Simulation summary

When monoclinic Ga$_6$Al$_2$PAs$_7$ [Cm] is calculated with DFT-PBE, the hole mass (harmonic mean over directions) is 0.106 m_e and the energy of mixing from Ga8PAs7 and Al8PAs7 in the Cm structure is 4.518 meV/atom.
When the (001) surface of W4GaS8 [F-43m] (9.8 Å film) is calculated with DFT-PBE, the mean distance to the nearest neighbour is 2.335 Å, the distance between the film's outermost nuclei is 7.663 Å and the shortest distance between two atoms is 2.292 Å.
When cubic Pb$_4$Te$_3$S [Pm-3m] is calculated with MACE-MPA-0 (machine-learned potential), the volume is 33.7 Å³/atom.
We ran DFT-PBE on a (010)-oriented surface of monoclinic SnZnAg$_2$O$_4$ [C2/m] (film 8.0 angstroms in thickness) (remark: doubtful: the k-points may have missed a band edge, or a crossing of bands) and found that its ionization energy is 5.28 eV.
When a neutral Mo antisite on the P site (MoP) in hexagonal MoNiP$_2$ [P6$_3$/mmc] (vs. pure elements, 32 atoms/cell) is calculated with DFT-PBE, the formation energy is 3.73 eV.
We ran SevenNet-0 (machine-learned potential) on tetragonal TiHfBa$_6$O$_{10}$ [I-42m] and found that its volume is 18.9 Å³/atom.
When a neutral native S interstitial ($\mathrm{S_{i}}$) in monoclinic Zn$_2$Cd$_2$SSe$_3$ [Pm] (vs. pure elements, 32 atoms/cell) is calculated with DFT-PBEsol, the formation energy is 1.14 eV.
We ran optB86b-vdW on a (11-20)-oriented surface of trigonal Ga$_2$AsSb [P3m1] (film 8.4 angstroms in thickness) and found that its ionization energy is 5.07 eV.
When substitutional Au on the Mg site (AuMg) (site 1 of 2) in orthorhombic Mg$_3$CaH$_8$ [Immm] (site fraction 1/6) is calculated with WC (remark: doubtful: it includes the strain energy of another functional's geometry), the substitution energy is 2.47 eV.
We ran SevenNet-l3i5 (machine-learned potential) on a (11-20)-oriented surface of hexagonal Ni$_3$Cr [P-6m2] (film 4.9 angstroms in thickness) and found that its surface energy is 2.55 J/m2.
We ran DFT-PBEsol on tetragonal InBi (indium bismuthide) [P4/nmm] and found that its mean Fermi velocity is 6.478 10⁵ m/s.
We ran DFT-PBEsol on substitutional O on the N site (ON) (site 2 of 2) in δ3-molybdenum mononitride (4.17% O doping) and found that its lattice constant a is 5.679 Å, its lattice constant c is 5.634 Å, its mean distance from the doped site to its 6 nearest neighbours is 2.220 Å and its change in volume per atom is 0.152 %.
When a neutral Ti vacancy in alpha-Ti [P63/mmc] (36-atom cell, from the pure elements) is calculated with GFN1-xTB (tight binding), the formation energy is 0.49 eV. In the lab, Ti (P63/mmc) shows a vacancy formation energy of 1.27 eV.
When a neutral Sb interstitial in LiSbTe2 [P-3m1] (36-atom cell, from the pure elements) is calculated with DFT (LDA) (remark: doubtful: it includes the strain energy of another functional's geometry), the formation energy is 1.91 eV.
We ran DFT-PBEsol on a (110)-oriented surface of cubic SnPtCdLi [F-43m] (film 9.2 angstroms in thickness) and found that its surface energy is 0.82 J/m2.
When the (100) surface of NbP [I41md] (10.0 Å film) is calculated with WC, the calculated band gap is 0.00 eV. Experimentally, bulk NbP (non-centrosymmetric tetragonal, I41md) has a band gap of 0 eV (metallic, no gap).